GeO4Zr (Cmmm)
functional: DFT-r2SCAN
compression modulus: 228 GPa
measured: GeO4Zr (I41/a): bulk modulus = 238 GPa

delta-Ni2Si, biaxial ε_∥ = -1.5%, (001) plane
functional: DFT-PBEsol
V/N: 10 A^3/atom
measured: unstrained Ni2Si (Pnma): volume = 10.92 Å³/atom (diffraction)